Calculated properties

Compound	Symmetry	Case	Method	Remark	Result	experiment
TiWNiSi3	#38	-	BEEF-vdW	-	density of states within about 0.2 eV of the Fermi energy 0.516 states/eV per atom	-
Si3Mo2C2N3	#160	at a pressure of 16 GPa	rSCAN	-	density of states within about 0.2 eV of the Fermi energy 0.201 states/eV per atom	-
Ta2Au2C	#166	-	BEEF-vdW	-	density of states within about 0.2 eV of the Fermi energy 0.528 states/eV per atom	-
NbWGe	#129	cell parameters taken from ZrWGe	mBEEF	-	density of states within about 0.2 eV of the Fermi energy 0.638 states/eV per atom	-
BaHfP2	P4/nmm	-	LDA	-	density of states within about 0.2 eV of the Fermi energy 0.072 states/eV per atom	-
Hf3NbCN2	Imm2	-	r2SCAN	-	density of states within about 0.2 eV of the Fermi energy 0.407 states/eV per atom	-
BaRh3Sn2	#191	-	r2SCAN	-	density of states within about 0.2 eV of the Fermi energy 0.334 states/eV per atom	-
CoPtNiSi3	#25	-2.4% [100] uniaxial strain	LDA	-	density of states within about 0.2 eV of the Fermi energy 0.555 states/eV per atom	-
ZrNbTi2Si4	Pmmm	-	PBEsol	-	density of states within about 0.2 eV of the Fermi energy 0.558 states/eV per atom	-
Pd2Si	P-62m	+2% biaxial strain in the (10-10) plane	HISS	-	density of states within about 0.2 eV of the Fermi energy 0.158 states/eV per atom; E_strained − E_unstrained 5.354 meV/atom; average in-plane normal stress (+ tensile, − compressive) 2.901 GPa	-
1T-NbS2	P-3m1	-	rVV10	-	density of states within about 0.2 eV of the Fermi energy 0.651 states/eV per atom; avg. Fermi velocity vF 4.137 10⁵ m/s; Hill shear modulus 30.10 GPa; modulus of elasticity (Hill average) 74.47 GPa; relative energy vs. the R3m polymorph 21.23 meV/atom; Hill-averaged Poisson ratio 0.237	-
Ba2Pd2Ag	C2/c	on the lattice of Sr2Pd2Ag	PBEsol+SOC	-	density of states within about 0.2 eV of the Fermi energy 0.468 states/eV per atom	-
L10 NiFe	-	[110] axis strained by +2.25%, remaining dimensions unchanged	LDA (VWN)	-	density of states within about 0.2 eV of the Fermi energy 0.698 states/eV per atom; avg. Fermi velocity vF 4.259 10⁵ m/s; electron spin polarization in an energy window around EF -30.58 %; maximum atom-resolved spin moment 2.534 Bohr magnetons	unstrained NiFe (alloy, Fm-3m): ordered moment = 2.6 μB (for Fe, neutron diffuse scattering)
V3Al	P4/mmm	-	r2SCAN+rVV10	-	density of states within about 0.2 eV of the Fermi energy 0.700 states/eV per atom; avg. Fermi velocity vF 2.940 10⁵ m/s	-
B19 VPt	Pmma	+3.6% uniaxial strain along [100]	r2SCAN+rVV10	doubtful: the average over energy may be far from the value at the Fermi level itself, and can even change the other way	density of states within about 0.2 eV of the Fermi energy 0.997 states/eV per atom	-
CaPb3	#221	(001) in-plane biaxial strain of -3%	LDA	doubtful	density of states within about 0.2 eV of the Fermi energy 0.415 states/eV per atom; avg. Fermi velocity vF 5.717 10⁵ m/s	-